First-principles data

| compound | space group | method | incompressibility [GPa] | expt. |
|---|---|---|---|---|
| Li2Mn(CO3)(PO4) | P-1 | r²SCAN+U | 61 | - |
| Ba3CrN3 | P6_3/m, hexagonal | r2SCAN | 34 | - |
| SrPd3Zn2 | P6/mmm, hexagonal | r2SCAN | 104 | - |
| HfMnSb2 | P-3m1, trigonal | PBEsol | 75 | - |
| kesterite-type Cu2ZnSiTe4 | - | r2SCAN | 56 | - |
| Ga2AlAsTe3 | Cm, monoclinic | r²SCAN+rVV10 | 44 | - |
| CdVO3 | Pnma, orthorhombic | r2SCAN | 94 | - |
| wolframite InTaO4 | P2/c, monoclinic | r2SCAN | 190 | bulk modulus 179 GPa (powder, X-ray diffraction under pressure) |
| YZnSn2 | P4/nmm | r2SCAN | 67 | - |
| Ir2Si | Pnma, orthorhombic | r2SCAN | 303 | - |
| C14 WFe2 | - | r2SCAN | 229 | - |
| Zn2V4O9 | P-1, triclinic | r²SCAN+U | 203 | - |